Calculated properties

Experimentally, Ba2In2O5 (Ima2) has an optical gap of 2.94 eV (at an unstated temperature, by diffuse reflectance spectroscopy, on a polycrystal). At the DFT (r2SCAN) level, Ba2In2O5 (space group Ima2) (+0.5% biaxial strain in the (001) plane) shows a calculated electronic band gap of 1.36 eV.
At the DFT-PBEsol level, MoCr7 (space group I4/mmm) (at 6 GPa) shows a c$_{33}$ of 547.4 GPa, a c$_{44}$ of 109.1 GPa, a Poisson's ratio (Voigt–Reuss–Hill average) of 0.307, a longitudinal wave velocity of the polycrystalline aggregate of 7.609 km s⁻¹, a transverse sound velocity v$_t$ of the polycrystalline aggregate of 4.015 km s⁻¹ and a θ$_D$^el of 592.4 K.
According to DFT-PBEsol, trigonal B$_5$AlSb$_3$As$_3$ (space group P3m1, No. 156) (remark: without LO-TO splitting) has a highest phonon wavenumber at q = 0 (without LO–TO splitting) of 672 1/cm.
According to rev-vdW-DF2, rhombohedral ZrSSe (space group R3m, No. 160) has a volumetric mass density of 4.710 g/cm³, a mean nearest-neighbour distance of 2.627 Å, a cell length a of 3.617 Å, a c-axis length of 18.88 Å and an average nearest-neighbor distance at the 6-coordinate Zr site of 2.652 Å.